{"formula": "α-Si3N4", "sg": "P31c", "case": "+1.2% uniaxial strain along [0001]", "xc": "HSE06@PBE", "computed Eg [eV]": 6.24, "experiment": "unstrained Si3N4 (P31c): optical gap 5.6 eV (powder, diffuse reflectance edge)"}
{"formula": "Ba3Ti2ZrO9 (barium titanium zirconium oxide)", "sg": "Cmmm", "xc": "r²SCAN", "formation energy [eV/atom]": -3.51}
{"formula": "L12-ordered Fe3Pd", "xc": "PBEsol", "formation energy [eV/atom]": 0.10}
{"formula": "ordered Sn0.25Si0.75O2", "sg": "C2/m", "case": "uniaxial strain ∥ [010]: -2%", "xc": "PBE", "a [Å]": 8.729, "unit cell dimension b [Å]": 5.592, "cell parameter along the c axis [Å]": 4.433, "theoretical density [g/cm^3]": 5.082, "mean distance to the closest neighbouring atom [Å]": 1.800, "shortest Sn nearest-neighbour distance [Å]": 1.998}
{"formula": "Pb2TiRuO6", "sg": "I4/m", "xc": "PBE+rVV10L", "mean atomic volume [Å³/atom]": 12.3}
{"formula": "cobalt aluminide", "sg": "R-3m", "xc": "LDA", "remark": "doubtful", "relative energy vs. the Cm polymorph [meV/atom]": 152.6}
{"formula": "tetragonal germanium oxide", "case": "uniaxial strain ∥ [001]: -3.6%", "xc": "rSCAN", "E(ε) − E(0) [meV/atom]": 20.15, "axial stress under uniaxial loading (tensile positive) [GPa]": -19.16}
{"formula": "B2 TiPt", "sg": "Pm-3m", "xc": "r²SCAN", "mean atomic volume [Å³/atom]": 15.8, "experiment": "volume 16.26 Å³/atom (diffraction)"}